DFT results

r2SCAN meta-GGA run on Fe4Ni3Pt2 intermetallic in Imm2 finished: net spin moment = 1.70 μB/atom
r2SCAN meta-GGA run on PrVOSe2 in C2/m, -1.5% biaxial strain in the (001) plane, other dimensions held finished: net spin moment = 0.80 μB/atom
DFT-LDA run on Mn7Ni intermetallic in Im-3m finished: net spin moment = 0.21 μB/atom
HSE06 hybrid DFT run on MnCoNi14 in Amm2, -3.6% uniaxial strain along [010] finished: net spin moment = 1.08 μB/atom
DFT-LDA run on Ni9AuSn2 in P4/mmm finished: net spin moment = 0.00 μB/atom
r2SCAN meta-GGA run on manganese nickel silicide (Mn3NiSi4) in R3 finished: net spin moment = 0.62 μB/atom
HSE06 hybrid DFT run on NaRhF6 in R-3, -0.5% biaxial strain in the (0001) plane finished: net spin moment = 0.25 μB/atom
MGGAC run on hexagonal CsNiF3 in P63/mmc, spins ferromagnetic finished: net spin moment = 0.40 μB/atom [experiment: CsNiF3 (phase not stated): saturation moment per atom 0.12 μB (4.2 K, not the form ordering near 2.7 K)]
DFT-LDA run on cubic Laves phase Al2Ho (remark: not the ground state; doubtful: the cells may differ in a second way, such as a distortion that only some of them made, so their differences needn't come from the stated change) finished: net spin moment = 1.19 μB/atom [experiment: saturation moment per atom 3.06 μB (single crystal, 4.2 K, magnetization)]
rMS-RPBEl run on FeCo2Al in P4/mmm finished: net spin moment = 1.24 μB/atom [experiment: FeCo2Al (Fm-3m): saturation moment per atom 1.175 μB (polycrystal, 10 K, M-H loop)]
r2SCAN meta-GGA run on MnPb2 in I4/mcm, on the lattice of MnSn2 finished: net spin moment = 1.20 μB/atom
MGGAC run on EuOBr in P4/nmm, +2.4% uniaxial strain along [001] finished: net spin moment = 2.00 μB/atom
r2SCAN meta-GGA run on TiFeIrZn in F-43m, spins tetrahedral finished: net spin moment = 0.00 μB/atom
DFT-LDA run on Hf4Ru3Co in Pmmm, +0.5% biaxial strain in the (001) plane finished: net spin moment = 0.00 μB/atom
r2SCAN meta-GGA run on Co3NiAl6 in Amm2 finished: net spin moment = 0.29 μB/atom
HSE06 hybrid DFT run on NiCu5Al4 intermetallic in P3m1 finished: net spin moment = 0.11 μB/atom
r2SCAN meta-GGA run on Hf2IrRhMn2Ga2 in P-4m2 finished: net spin moment = 1.08 μB/atom
GGA-PBEsol run on Nb2CoIrNi8 intermetallic in P-4m2, ε_[100] = +0.8%, uniaxial finished: net spin moment = 0.24 μB/atom
GGA-PBEsol run on LaMnO6Sb in P312, +2% biaxial strain parallel to (0001) finished: net spin moment = 0.33 μB/atom
BLYP+U run on β-cobalt tetraborate, ferromagnetic configuration finished: net spin moment = 0.25 μB/atom
GGA-PBEsol run on MnTaMoIr intermetallic in P42/mmc finished: net spin moment = 0.77 μB/atom
WC run on Rh7Co intermetallic in Fm-3m (remark: not the ground state) finished: net spin moment = 0.37 μB/atom
r²SCAN+rVV10 run on Cr2Se2ClI in Pmm2, +3% biaxial strain in the (001) plane finished: net spin moment = 1.00 μB/atom
HSE06 hybrid DFT run on Na2MnTeO6 in R3, spins alternating (0001) planes finished: net spin moment = 0.00 μB/atom